BiTeBr (P3m1): theory against experiment

Electron mass. Calculations give 0.23 m_e with r2SCAN+rVV10. Measurements give 0.16 m_e (in the basal plane, Shubnikov-de Haas oscillations).

Lattice constant a. Calculations give 4.288 Å with r2SCAN+D3(BJ). In the lab it is 4.23 Å, 4.251 Å (295 K, powder X-ray diffraction) and 4.266 Å.

Band gap. Calculations give 1.45 eV with r2SCAN+D3(BJ), 1.46 eV with r2SCAN+D3, 1.35 eV with DFT (PBE), 0.62 eV with HSE06 with spin-orbit coupling, 0.83 eV with DD-RSH-CAM with spin-orbit coupling, 1.48 eV with r2SCAN+D4, 1.71 eV with HSE06 hybrid DFT, 1.93 eV with evGW0, 1.59 eV with HSE06+D3, 0.89 eV with DFT-LDA, 2.44 eV with PBE0, 1.68 eV with HLE17, 1.02 eV with vdW-DF3-opt2 and 1.55 eV with r2SCAN meta-GGA. Experiment gives 0.62 eV, 0.54 eV, 0.47 eV (295 K, indirect, absorption edge) and 0.6 eV (polar trigonal layered, optical spectroscopy).

Lattice thermal conductivity at 300 K. Calculations give 2.07 W/(m K) with rev-vdW-DF2, 2.124 W/(m K) with PET-OMat-S+D3(BJ) (machine-learned potential), 2.29 W/(m K) with Boltzmann equation in r2SCAN+D4, 2.273 W/(m K) with r2SCAN+D3(BJ) and 2.28 W/(m K) with Boltzmann equation in r2SCAN+rVV10. In the lab it is 1.3 W/(m K) (thermal conductivity, 295 K, less the electrons' part, experimental lattice part).